Simulation summary

According to HSE06, orthorhombic La2BeO4 (Pnma, no. 62) has a cell volume per atom of 14.9 Å³ per atom.
According to r2SCAN, cubic ScPtAs (F-43m, no. 216) (elements: metals) has an energy cost of the most favourable interchange of two atoms of different species of 4.18 eV.
At the the study of a defect (r2SCAN+rVV10, against HSE06's band edges) level, Mg on Bi's site in Sr3Bi2Se6 (R-3m) shows a defect formation energy at mid-gap under the most favorable growth conditions of 0.52 eV.
At the r2SCAN+rVV10 level, monoclinic Cs6OTe (P21/m, no. 11) shows a cell volume per atom of 53.9 Å³ per atom.
According to r2SCAN+rVV10, rhombohedral Ba2La2Zn13 (R-3m, no. 166) has a D_calc of 6.68 g/cm^3, an energy relative to competing phases of 63 meV atom⁻¹, a cohesive energy per atom of 2.29 eV per atom and an electronic density of states at the Fermi level N(E_F) of 0.32 per eV per atom.
Measurements on InTaO4 (P2/c) find a volume of 11.98 Å³/atom (diffraction). According to LDA, orthorhombic indium tantalate (Cmmm, no. 65) has a cell volume per atom of 12.0 Å³ per atom.
According to r2SCAN, monoclinic AlReO4 (P21/c, no. 14) has a bulk modulus of 271 GPa.
According to r2SCAN, a (101) slab of tetragonal Li4(C2)(CN2) (P4/mmm, no. 123) has an ionization potential (IP) of 5.02 eV.
At the r2SCAN level, Ca4MgPt3 (I4/mcm) shows a shear modulus of 14.8 GPa and an E-modulus of 41.3 GPa.
According to r2SCAN, orthorhombic ordered V4Ge0.5Si4.5As3 (Pmm2, no. 25) has a D_calc of 5.78 g/cm^3, an energy relative to competing phases of 46 meV atom⁻¹, a cohesive energy per atom of 4.60 eV per atom and an electronic density of states at the Fermi level N(E_F) of 0.36 per eV per atom.
According to PBEsol, orthorhombic SrLaCoCuGe2N2 (Pmm2, no. 25) has a shear modulus of 52 GPa and an E-modulus of 137 GPa.
At the r2SCAN+U level, hexagonal BaFeO3 shows an E_form of -2.19 eV per atom.
According to r2SCAN, a (116) slab of tetragonal AcCu2Si2 (I4/mmm, no. 139) has a surface energy of 1.25 J/m^2.
According to HSE06, rhombohedral DyCu31O48 (R3, no. 146) (remark: 4f levels left out) has a computed band gap of 2.06 eV.
At the r2SCAN level, a (001) slab of tetragonal Ba3SrSn2RuO10 (P4/nmm, no. 129) (remark: on (001), with the saddle 0.72 eV below the gas) shows an activation barrier E_a for dissociative adsorption of H2O(g) calculated with the r2SCAN functional of 0.00 eV.
At the r2SCAN level, tetragonal Ti2ReGa5 (P4/mmm, no. 123) shows an E_form of -0.32 eV per atom.